Computed values

ordered In0.75Ga0.25S, nanosheet, -0.5% in-plane biaxial strain; PBE+D3; hole effective mass (harmonic mean over directions): 3.457 mₑ
Li2PdAl in F-43m; PBEsol; a: 6.035 Å; density ρ: 4.450 g/cm^3; mean NN distance: 2.613 Å [lab value: a = 6.033 Å (diffraction)]
InAlSeTe in P3m1, +0.8% biaxial strain in the (0001) plane; LDA; hole effective mass (harmonic mean over directions): 0.269 mₑ; energy difference ΔE with respect to the unstrained lattice: 0.987 meV atom⁻¹; avg. in-plane stress (+ = tension): 0.672 GPa
MnBi2Te4, sheet; PBE+U; CBM depth below vacuum: 3.90 eV
iron cobalt zinc silicide (FeCoZnSi) in F-43m; PET-OMat-S (machine-learned potential); E_f: 0.01 eV per atom
RbNb2O5 in Cmmm, -2.25% biaxial strain in the (001) plane; PBEsol; average volume per atom: 12.1 Å³ per atom
indium gallium aluminum selenide (InGaAl2Se6) in R3, under biaxial strain of +1.2% in the (0001) plane; PBE; energy difference ΔE with respect to the unstrained lattice: 2.662 meV atom⁻¹; avg. in-plane stress (+ = tension): 1.605 GPa
GeF2 in Fm-3m; LDA (remark: doubtful: it includes the strain energy of another functional's geometry); E_f: -2.08 eV per atom [lab value: GeF2 (P212121): formation enthalpy = -157.35 kcal/mol (298 K)]
intermetallic IrAl in Pm-3m, in the NiAl lattice; PBEsol; mean NN distance: 2.479 Å; average nearest-neighbor distance at the 8-coordinate Ir site: 2.479 Å
Al4N3Cl3, sheet; HSE06@PBE (remark: doubtful); CBM depth below vacuum: 2.77 eV
Zn4NSbBr2 in I-4m2; PBE+D3; density of electronic states g(E) within roughly 0.2 eV on either side of the Fermi level: 0.279 states/eV per atom
wurtzite GaN; GW (G0W0 from PBE); calculated band gap E_g: 2.54 eV [lab value: band gap = 3.4 eV (wurtzite, optical)]
HfZr2CN2 in C2; PBE; a: 5.644 Å; unit-cell edge length b: 9.809 Å; unit-cell parameter c: 3.266 Å; density ρ: 9.028 g/cm^3; mean NN distance: 2.293 Å
intermetallic LiCd in P4/mmm, in the LiZn lattice; PBEsol; density of electronic states g(E) within roughly 0.2 eV on either side of the Fermi level: 0.249 states/eV per atom; mean magnitude of the group velocity on the Fermi surface: 12.23 10⁵ m/s
HfSnSi2O8 in I-4m2; PW91; calculated band gap E_g: 2.96 eV
platinum nickel germanide (PtNiGe3) in P3m1; PBEsol; density ρ: 9.741 g/cm^3; mean NN distance: 2.472 Å; a: 3.989 Å; unit-cell parameter c: 5.834 Å; average Ge-site bond length (first coordination sphere): 2.779 Å
HfTiV2O8 in P2, -1.6% biaxial strain in the (001) plane; PBE; magnetic moment: 0.17 μ_B/atom
MnGeO3 ilmenite, uniaxially strained by +1% along [0001]; PBEsol; effective mass of electrons: 0.31 mₑ
Co3Fe in Pm-3m; LDA (remark: not the ground state); average volume per atom: 9.7 Å³ per atom
AuSbCl2I2 in P3m1, at 3 GPa; PBE+D4; average volume per atom: 27.2 Å³ per atom
ZnCdSSe in Pm, uniaxially strained by -2% along [010]; r2SCAN; a: 7.163 Å; unit-cell edge length b: 3.972 Å; unit-cell parameter c: 7.169 Å; density ρ: 5.042 g/cm^3; mean NN distance: 2.425 Å; minimum first-shell coordination distance d_min of Cd: 2.531 Å
ruthenium cobalt nickel silicide (RuCo2Ni2Si10) in R-3m, under biaxial strain of +2% in the (0001) plane; PBE; a: 3.878 Å; unit-cell parameter c: 47.55 Å; density ρ: 4.963 g/cm^3; mean NN distance: 2.327 Å; minimum first-shell coordination distance d_min of Ni: 2.341 Å; longest Ni bond length in the first coordination shell: 2.413 Å
zincblende CdTe in F-43m; PBEsol (remark: without LO-TO splitting); top zone-centre optical mode: 143 cm^-1 [lab value: highest zone-centre phonon = 141 cm⁻¹ (Raman scattering)]
scandium yttrium nitride (Sc5YN6) in C2/m, uniaxially strained by +1% along [100]; PBEsol; average volume per atom: 11.8 Å³ per atom
15R-SiC, uniaxially strained by +1% along [0001]; WC; effective mass of electrons: 0.35 mₑ [lab value: unstrained SiC (15R, R3m): electron mass = 1 m_e]
K2Hg3Pb2S8 in C2; r2SCAN+D3(BJ); effective mass of electrons: 0.51 mₑ
AuCoAs in P-62m, at 7.5 GPa; PBE; magnetic moment: 0.29 μ_B/atom
SbGa3Al2N6 in P3m1; LDA (remark: doubtful: it includes the strain energy of another functional's geometry); E_f: -0.80 eV per atom
MgCu3 in Cmmm; PBE; density ρ: 6.561 g/cm^3; mean NN distance: 2.629 Å; a: 5.504 Å; unit-cell edge length b: 6.873 Å; unit-cell parameter c: 2.876 Å; average nearest-neighbor distance at the 12-coordinate Cu site: 2.691 Å
ordered ZnSe0.5Te0.5 in R3m, under biaxial strain of -1% in the (0001) plane; PBE; frequency of the lowest Γ-point optical mode (negative values denote imaginary frequencies): 44.70 cm^-1
zirconium tin sulfide (ZrSnS4), nanosheet, uniaxial strain ε_yy = +0.8%, y in-plane and ⊥ shortest lattice vector; r2SCAN (remark: without LO-TO splitting); top zone-centre optical mode: 351 cm^-1
lanthanum yttrium oxide (LaYO3) in P-3m1, under biaxial strain of -1.5% in the (0001) plane; PBE0@PBE; calculated band gap E_g: 6.57 eV